DFT results

- O7TiV2 [Pa-3, cubic]: r2SCAN+U volume 15.8 Å³ per atom
- SSeW (001) surface [C2/m, monoclinic]: r2SCAN+rVV10 semilocal electron affinity 4.13 eV, semilocal ionisation energy 5.23 eV
- Si2Zr3 (301) surface [P4/mbm, tetragonal]: r2SCAN surface energy 2.16 J/m²
- O7Pb2Si2Zn [P-42_1m, tetragonal]: r2SCAN electronic permittivity by r2SCAN 3.74
- CaMg3O4 [P6_3/mmc, hexagonal]: r2SCAN energy of formation -2.95 eV per atom
- CsSi4Te4Zr4 (010) surface [Cmmm, orthorhombic]: r2SCAN surface energy 0.22 J/m²
- Ga2S2Sc4Si2SrY [Cmcm, orthorhombic]: r2SCAN energy of formation -1.21 eV per atom
- Gd2O6Ru [P-3, trigonal]: r2SCAN energy of formation -2.52 eV per atom
- C2HfTa [R-3m, rhombohedral]: r2SCAN energy of formation -0.93 eV per atom
- Bi2S5Sn2 [P-3m1, trigonal]: HSE06+D3 energy of formation -0.41 eV per atom
- MoCoSi [Pnma], elements: metals: r2SCAN energy of the cheapest swap of two unlike atoms 2.07 eV
- Ca2SnBr6 [R-3m]: HISS theoretical band gap by HISS 3.29 eV, theoretical excess of the least direct gap over the band gap by HISS 0.23 eV
- CdO5Se2 [C2/c, monoclinic]: r2SCAN+rVV10 bulk modulus 45 GPa
- CsLa2Te3 [P-3m1, trigonal]: r2SCAN surface energy of the lowest termination of the easiest face 0.34 J/m²
- CaNiPd4Zn4 [P4/m, tetragonal]: r2SCAN volume 14.8 Å³ per atom
- Mg2Nb2O7 [C2/m], (021) surface: r2SCAN surface energy 0.78 J/m²
- I12NaOsSc6 [R-3, rhombohedral]: r2SCAN theoretical least direct gap 0.72 eV
- GeHf2InTe2 [P-3m1, trigonal]: r2SCAN+rVV10 share of the equilibrium shape on {0001} 49 %
- Ce2Ho3O16Pa3 [P-4m2, tetragonal]: HSE06 density 9.36 g/cm³, energy above competing phases 8 meV/atom
- BN2Na3 [P2_1/c, monoclinic]: r2SCAN theoretical least direct gap 2.34 eV
- KBa3Sr4Ir4Ta4O24 [P-43m], species: Ir, start: crystal: r2SCAN (remark: the crystal is unstable) mean energy to give off all its Ir as a solid 2.18 eV per Ir atom
- NaMgHf2AuB5 [P-3m1]: r2SCAN theoretical band gap 0.00 eV
- As2CsCu2Ni2 [R-3m, rhombohedral]: r2SCAN energy of formation -0.23 eV per atom
- RbIr2B2 [I4/mmm]: r2SCAN+rVV10 shear modulus 44 GPa, Young's modulus 111 GPa
- ordered CdSe0.5S0.5 [P2_13, cubic]: r2SCAN+rVV10 net moment 0.00 μB per atom
- AlIr2Mg [P4/mmm, tetragonal]: r2SCAN density 12.91 g/cm³, energy above competing phases 2 meV/atom, cohesive energy 5.66 eV/atom, states at Fermi level 0.23 per eV per atom
- As2GeO7 [P-1, triclinic]: r2SCAN theoretical band gap 3.39 eV
- AsS2Tl [R-3, rhombohedral]: HSE06 theoretical least direct gap 2.51 eV, theoretical band gap with spin-orbit coupling 2.23 eV, density 4.62 g/cm³, energy above competing phases 27 meV/atom [expt.: AsS2Tl (lorandite, P21/c): band gap = 1.8 eV; AsS2Tl (phase not stated): density = 5.53 g/cm³]
- Rh [P4132]: r2SCAN volume 14.1 Å³ per atom [expt.: Rh (Fm-3m): volume = 13.75 Å³/atom (diffraction)]
- PtGe2O6 [P21/c]: r2SCAN volume 9.8 Å³ per atom
- Rh3Sr2 (0001) surface [R-3m, rhombohedral]: r2SCAN surface energy 0.38 J/m²
- BLaO5Si [P2_1/c, monoclinic], ion: Cu, by: interstitial, directions: 1: HSE06 (on a learned potential's structures, which DFT didn't relax again where its forces were small, with any size correction from that potential's own relaxations, and in HSE06's lattice) migration barrier for interstitial Cu along the easiest path, by HSE06 2.74 eV